YSbOSe2 (P4/nmm) | HSE | calculated band gap including spin-orbit coupling 0.14 eV
As2Po (P-3m1, #164) | HSE | calculated band gap including spin-orbit coupling 0.00 eV
Zr12Co6Bi (Im-3) | r²SCAN | calculated band gap including spin-orbit coupling 0.00 eV
CaIr2Sn2 (P4/nmm, #129) | r²SCAN | calculated band gap including spin-orbit coupling 0.00 eV
HfZrS (C2/m) | r²SCAN | calculated band gap including spin-orbit coupling 0.00 eV
CuInSSe (R3m, #160) | HSE | calculated band gap including spin-orbit coupling 0.00 eV; vs experiment: CuInSSe (alloy, I-42d): band gap 1.2 eV
Au2GaZr (Fm-3m, #225) | r²SCAN | calculated band gap including spin-orbit coupling 0.00 eV
Hf4N4Ta (I4/m, #87) | r²SCAN | calculated band gap including spin-orbit coupling 0.00 eV
PtSi3Sr2 (Fmmm, #69) | r²SCAN | calculated band gap including spin-orbit coupling 0.00 eV
B3HfNi (Cmcm, #63) | r²SCAN | calculated band gap including spin-orbit coupling 0.00 eV
NbRuTa14 (Cmmm, #65) | r²SCAN | calculated band gap including spin-orbit coupling 0.00 eV
P4TiW3 (Pm, #6) | r²SCAN | calculated band gap including spin-orbit coupling 0.00 eV
K4NaNp3O12 (Im-3m) | r²SCAN | calculated band gap including spin-orbit coupling 0.34 eV
La3RhSn2 (Pnma, #62) | HSE | calculated band gap including spin-orbit coupling 0.00 eV
Al3C3W4Y2 (C2/c, #15) | r²SCAN | calculated band gap including spin-orbit coupling 0.00 eV
Pd4Sb3Sr2Zn (P-4m2, #115) | r²SCAN | calculated band gap including spin-orbit coupling 0.00 eV
PSb2Sc4Se (P2/m, #10) | r²SCAN | calculated band gap including spin-orbit coupling 0.00 eV
CrPt2 (I4/mmm, #139) | r²SCAN | calculated band gap including spin-orbit coupling 0.00 eV
Sb4Se3 (R-3m, #166) | r2SCAN+rVV10 | calculated band gap including spin-orbit coupling 0.00 eV
HgIn4Te2Se (P2/m) | HSE | calculated band gap including spin-orbit coupling 0.00 eV
AuIn3La6 (Pnnm, #58) | r²SCAN | calculated band gap including spin-orbit coupling 0.00 eV
Ba2SrTe2 (P4/mbm, #127) | r2SCAN+rVV10 | calculated band gap including spin-orbit coupling 0.00 eV
Ca3Sn (P63/m, #176) | r²SCAN | calculated band gap including spin-orbit coupling 0.00 eV
Ag3Au4Pd (I4/mmm, #139) | r²SCAN | calculated band gap including spin-orbit coupling 0.00 eV